First-principles data

We ran DFT-r2SCAN on AlLuB$_4$ (space group Cmmm) and found that its net magnetic moment μ is 0.00 Bohr magnetons per atom.
When LuO(OH) (space group Pmn21) is calculated with DFT-HSE06, the calculated min. direct gap is 5.58 eV, the calculated density is 8.42 g/cm³ and the energy above the convex hull of competing phases is 41 meV/atom.
We ran r2SCAN+rVV10 on ZrSnSeS2 (space group Pnma) and found that its calculated density is 4.72 g/cm³, its energy above the convex hull of competing phases is 10 meV/atom and its crystal binding energy relative to isolated atoms is 4.92 eV atom⁻¹.
When Rh$_3$FeMn$_2$Si$_2$ (space group R3m) is calculated with DFT-r2SCAN, the E$_f$ is -0.60 eV atom⁻¹.
When VTiSr$_2$O$_6$ (space group P4/mmm) (double counting: following, kelvin: 600) is calculated with PBEsol+DMFT at 600 K, the spectral weight on magnetic ions normalised to the total at the poorer edge of the DMFT energy gap, assigned 0 if there is no gap or a broad band sets it is 0.0 %.
We ran diffusion Monte Carlo on cohesion (with LDA's fixed nodes, against r2SCAN+rVV10) on Se (space group R$\bar{3}$) and found that its DMC correction to E$_{coh}$ is -0.23 eV atom⁻¹.
We ran DFT-r2SCAN on BeRu$_3$LuB (space group P$\bar{6}$m2) and found that its highest magnetic moment on any atom is 0.20 μ_B, its magnetisation μ$_{0M}$ is 0.09 T, its magnitude of the spin polarization at the Fermi level is 12 % and its energy of the lowest non-ferromagnetic order relative to the ferromagnetic state is 2 meV per magnetic atom.
When BeHCl (space group P2$_1$/c) is calculated with r2SCAN+rVV10, the net magnetic moment μ is 0.00 Bohr magnetons per atom.
Experiment gives VDyO4 (I41/amd) a bulk modulus of 140 GPa (from the elastic constants). When VDyO$_4$ (space group I4$_1$/amd) is calculated with DFT-PBE, the incompressibility is 129 GPa.
We ran r2SCAN+rVV10 on TlAgS2 (space group Pna21) and found that its calculated density is 6.18 g/cm³, its crystal binding energy relative to isolated atoms is 3.12 eV atom⁻¹ and its DOS at the Fermi level is 0.004 per eV per atom.
When CdSeO$_3$ (space group Pnma) is calculated with DFT-PBE, the calculated energy gap is 3.11 eV.
We ran DFT-PBE on Si$_7$B (space group I$\bar{4}$2m) and found that its net magnetic moment μ is 0.00 Bohr magnetons per atom.
When CoCs$_2$F$_5$ (space group Fmm2) is calculated with DFT-r2SCAN, the highest magnetic moment on any atom is 2.95 μ_B, the magnetisation μ$_{0M}$ is 0.24 T and the energy of the lowest non-ferromagnetic order relative to the ferromagnetic state is 0.0 meV per magnetic atom.
When ZnPbTeO$_6$ (space group P4$_2$nm) is calculated with r2SCAN+rVV10, the volume is 12.0 A^3/atom.
We ran BEEF-vdW on YLaCI$_2$ (space group R3m) and found that its E$_f$ is -0.94 eV atom⁻¹.
We ran r2SCAN+rVV10 on CaBiBr2 (space group P-3m1) and found that its calculated density is 4.93 g/cm³, its energy above the convex hull of competing phases is 27 meV/atom and its crystal binding energy relative to isolated atoms is 3.62 eV atom⁻¹.
When BeCuSb (space group F$\bar{4}$3m) is calculated with DFT-r2SCAN, the volume is 16.0 A^3/atom.
Experimentally, V2CoO4 (spinel, Fd-3m) has a density of 5.02 g/cm³ (X-ray density). We ran r2SCAN+U on tetragonal spinel V$_2$CoO$_4$ and found that its calculated density is 4.99 g/cm³ and its energy above the convex hull of competing phases is -51 meV/atom.
We ran DFT-r2SCAN on Be$_6$HfB$_6$ (space group R$\bar{3}$m) and found that its calculated density is 4.07 g/cm³, its crystal binding energy relative to isolated atoms is 4.84 eV atom⁻¹ and its DOS at the Fermi level is 0.18 per eV per atom.
When KAlS$_2$O$_8$ (space group R$\bar{3}$) is calculated with DFT-HSE06, the E$_f$ is -1.97 eV atom⁻¹.
We ran r2SCAN+U on Co$_2$CsF$_7$ (space group P2/c) and found that its volume is 14.8 A^3/atom.
When NiSr$_2$H$_4$ (space group C2/c) is calculated with DD-r2SCANH with spin-orbit coupling, the calculated energy gap is 2.16 eV.
When TaRbF$_6$ (space group F$\bar{4}$3m) is calculated with DFT-PBE, the calculated density is 3.34 g/cm³, the energy above the convex hull of competing phases is 46 meV/atom and the crystal binding energy relative to isolated atoms is 5.22 eV atom⁻¹.
When Zr (P63/mmc) is measured, the bulk modulus is 94.9 GPa (hcp). When α-Zr is calculated with DFT-r2SCAN, the incompressibility is 95 GPa.
We ran DFT-r2SCAN on TaNaH$_4$ (space group P4/mmm) and found that its volume is 8.8 A^3/atom.
When Ba2TiGeO6 (space group Fm-3m) is calculated with DFT-r2SCAN, the calculated density is 6.61 g/cm³, the energy above the convex hull of competing phases is 71 meV/atom and the crystal binding energy relative to isolated atoms is 5.85 eV atom⁻¹.
We ran DFT-r2SCAN on Sr$_2$Li$_{11}$N$_5$ (space group Cmmm) and found that its calculated density is 2.24 g/cm³ and its energy above the convex hull of competing phases is 9 meV/atom.
When CePd3Ga2 (space group P6/mmm) is calculated with DFT-PBE, the volume is 18.4 A^3/atom.
When LuIr3 (space group P63/mmc) is calculated with DFT-PBE, the shear modulus G is 63.3 GPa and the modulus of elasticity is 173 GPa.
When CrPtCo$_3$CuS$_8$ (space group Cm) is calculated with DFT-r2SCAN, the highest magnetic moment on any atom is 2.59 μ_B, the magnetisation μ$_{0M}$ is 0.00 T and the energy of the lowest non-ferromagnetic order relative to the ferromagnetic state is -44 meV per magnetic atom.
We ran DFT-PBE on TlOF (space group P4/nmm) and found that its E$_f$ is -1.12 eV atom⁻¹.
We ran r2SCAN+rVV10 on rock-salt MnN and found that its E$_f$ is -0.66 eV atom⁻¹.